First-principles data

| formula | symmetry | case | theory | remark | result | measured |
|---|---|---|---|---|---|---|
| Pd2Sn2Se5S | Cm | - | DFT-LDA | doubtful: it includes the strain energy of another functional's geometry | ΔE$_{f}$ -0.29 eV per atom | - |
| InPtLi$_{2}$ | #216 | - | WC | - | electronic DOS in a window of about ±0.2 eV centered on the Fermi energy 0.357 states/eV per atom; average v$_{F}$ 8.702 10⁵ m/s | - |
| MoWTa$_{2}$C$_{4}$ | #25 | - | MACE-MPA-0 (machine-learned potential) | - | K$_{0}$ 369 GPa | - |
| Zn$_{4}$ScY | #12 | - | PET-OMat-S (machine-learned potential) | - | VRH shear modulus G 32.75 GPa; isotropic Young's modulus in the Voigt–Reuss–Hill (VRH) scheme 84.24 GPa; Poisson's ratio (Voigt–Reuss–Hill average) 0.286; polycrystalline P-wave velocity 4.314 km/s; transverse sound velocity v$_{t}$ of the polycrystalline aggregate 2.361 km/s; Debye temperature derived from elastic moduli 295.7 K | - |
| IrNaRb$_{2}$O$_{6}$ | #225 | - | mBJ | - | electron effective mass 1.88 m_e | - |
| LiBeP | P-6m2 | - | PET-MAD-S 1.6 (machine-learned potential) | - | lowest Γ-point phonon frequency excluding acoustic modes (imaginary reported as negative) 225.7 cm^-1 | - |
| lithium hexahydridoplatinate(IV) | #225 | +1.2% equibiaxial strain in (001) | optB88-vdW | - | ΔE vs. the undeformed cell 0.536 meV/atom; mean biaxial stress (tension positive) 0.839 GPa | - |
| Zn$_{2}$Hg$_{2}$Se$_{3}$Te | #6 | same cell size and shape as Cd$_{2}$Zn$_{2}$Se$_{3}$Te | DFT (PBEsol) | without LO-TO splitting | top zone-centre optical mode 213 cm^-1 | - |
| Mg$_{2}$CaSb$_{2}$ | #164 | - | DFT-LDA | - | computed energy gap 0.65 eV | - |
| Sn$_{3}$Ge$_{2}$CPb$_{2}$ | #160 | - | r2SCAN meta-GGA | - | ΔE$_{f}$ 0.47 eV per atom | - |
| HfRb$_{2}$Br$_{6}$ | #87 | - | HSE06 hybrid DFT | - | computed energy gap 4.37 eV | - |
| perite BiPbO$_{2}$Cl | - | - | MVS | - | computed lowest direct bandgap 2.632 eV | optical gap 2.45 eV (at an unstated temperature, by diffuse reflectance, on a powder) |